Simulation summary

r2SCAN meta-GGA predicts that Ag1 La1 Ni1 Zn1 in R3m has a phonon resistivity ρph perpendicular to c at T = 300 K of 20.91 μΩ-cm, a 300 K lattice-scattering resistivity along c of 53.92 μΩ-cm, a dimensionless electron–phonon coupling λel-ph of 0.441 and a mean free path le of conduction electrons at 300 K of 5.578 nm.
DFT (PBEsol) gives Al7 As2 Sb5 in R3m (remark: without LO-TO splitting) a top zone-centre optical mode of 359 cm⁻¹.
r2SCAN meta-GGA predicts that ordered In0.5Ga0.5Sb in Pmn21 has an average volume per atom of 32 Å3/atom.
r2SCAN+SOC gives TaTiMoP3 in R3 an average volume per atom of 15 Å3/atom.
r2SCAN meta-GGA gives N3 Ta2 Zr1 in Ima2 a D_calc of 11.45 g/cc, a mean nearest-neighbour distance of 2.086 Å, a unit-cell edge length a of 5.950 Å, a length of lattice vector b of 9.155 Å, a lattice parameter c of 5.273 Å and a mean distance between the zirconium site and the 6 closest atoms of 2.247 Å.
rVV10 predicts that Se3 Zr1 in P21/m (-1% uniaxial strain along [010]) (remark: without LO-TO splitting) has a top zone-centre optical mode of 274 cm⁻¹. In experiments on unstrained Se3 Zr1 (P21/m), the highest zone-centre phonon is 302 cm⁻¹ (298 K, Ag mode, Raman).
r2SCAN+D3(BJ)-ATM gives Cs2GeF2Cl4 in I4/mmm an average volume per atom of 28 Å3/atom.
MACE-MPA-0 (machine-learned potential) gives MgLa3N in Pm-3m an average volume per atom of 28 Å3/atom.
DFT-LDA predicts that LuScTa2O8 in P2 has a compression modulus of 152 GPa.
OFR2 gives Pt1 Ru1 Ti1 in P63/mmc (remark: doubtful: it includes the strain energy of another functional's geometry) a formation energy per atom of -0.6 eV per atom.
r2SCAN meta-GGA predicts that H1 K1 Na1 Sb1 in P3m1 has a D_calc of 2.623 g/cc, a mean nearest-neighbour distance of 2.444 Å, a unit-cell edge length a of 5.401 Å, a lattice parameter c of 4.633 Å and an average distance from the Sb site to its first coordination shell of 1.743 Å.
PBEsol on HSE06 bands + SOC predicts that Mg1 Pb1 S3 Sn1 in P3m1 has an isotropic average of the electron mobility at T = 300 K of 78.98 cm² V⁻¹ s⁻¹, a basal-plane component of the electron mobility tensor at 300 K of 61.17 cm² V⁻¹ s⁻¹, a c-axis electron mobility at 300 K of 114.6 cm² V⁻¹ s⁻¹, a μp at 300 K (isotropic average) of 214.3 cm² V⁻¹ s⁻¹, a basal-plane μp at 300 K of 184.9 cm² V⁻¹ s⁻¹ and a μh (∥ c, 300 K) of 273.0 cm² V⁻¹ s⁻¹.
r2SCAN meta-GGA predicts that Al3 C3 Ta1 Zr5 in Cm has a calculated band gap of 0.0 eV.
PBEsol0 predicts that Cu1 Ga1 O2 in C2/m has a calculated band gap of 3.2 eV. Experiment gives Cu1 Ga1 O2 (phase not stated) an optical gap of 3.6 eV (direct absorption edge, at F and L points).
DFT (PBEsol) predicts that B4 Pt1 Ti3 in Pmmm (on the lattice of V3PtB4) has an electronic DOS in a window of about ±0.2 eV centered on the Fermi energy of 0.376 states/eV per atom.
HISS gives Al3 Rh2 Ti1 in P4/mmm (-0.75% biaxial strain in the (001) plane) a wavenumber of the lowest-lying optical phonon at the Brillouin zone centre (negative if imaginary) of 122.2 cm⁻¹.
DFT (PBEsol) gives Ca1 Ge1 Mg1 in P4/nmm a G_VRH of 34.77 GPa, a Young's modulus E in the Hill approximation of 84.13 GPa, an elastic stiffness coefficient c11 of 98.28 GPa, an elastic stiffness coefficient c12 of 17.09 GPa, an elastic stiffness coefficient c13 of 28.96 GPa and an elastic stiffness coefficient c33 of 88.51 GPa.
HSE06 hybrid DFT predicts that Ba2 O5 Y2 in C2/m has a calculated band gap of 4.4 eV.
r2SCAN meta-GGA predicts that Ni1 Pd2 Sc3 in P4/mmm (-2% uniaxial strain along [110]) has a unit-cell edge length a of 3.199 Å, a lattice parameter c of 9.969 Å, a D_calc of 6.618 g/cc, a mean nearest-neighbour distance of 2.760 Å, a minimum first-shell coordination distance d_min of Sc of 2.714 Å and a longest Sc–neighbour distance in the first coordination sphere of 3.440 Å.
PBEsol+DMFT predicts that Rb2MoI4Br2 in I4/mmm has a largest persistent d-electron local moment in the paramagnet of 1.986 μ_B, a maximum instantaneous local moment of a d shell of 2.431 μ_B and a quasiparticle mass enhancement factor m*/mb of 3.016.
DFT (PBEsol) predicts that In2 Ni2 Sb1 Sn1 in P-4m2 (on the lattice of Au2In2SnSb) has a ρ(300 K) of 48 μΩ-cm.
r2SCAN meta-GGA gives ordered Mg0.5Cd0.5Se0.5S0.5 in Pmm2 (-2.25% biaxial strain in the (001) plane, other dimensions held) an energy difference ΔE with respect to the unstrained lattice of 12.02 meV/atom and a mean in-plane stress (negative in compression) of -4.417 GPa.
r2SCAN-L gives Fe1 Si2 in Fm-3m (+1% biaxial strain in the (111) plane) an average volume per atom of 13 Å3/atom. In the lab, unstrained Fe1 Si2 (P4/mmm) shows a volume of 12.47 Å³/atom (diffraction).
r2SCAN+D3(BJ)-ATM gives As1 Ga4 N3 in P3m1 (+3% biaxial strain in the (10-10) plane) an electronic DOS in a window of about ±0.2 eV centered on the Fermi energy of 0.088 states/eV per atom and a mean in-plane stress (negative in compression) of 7.526 GPa.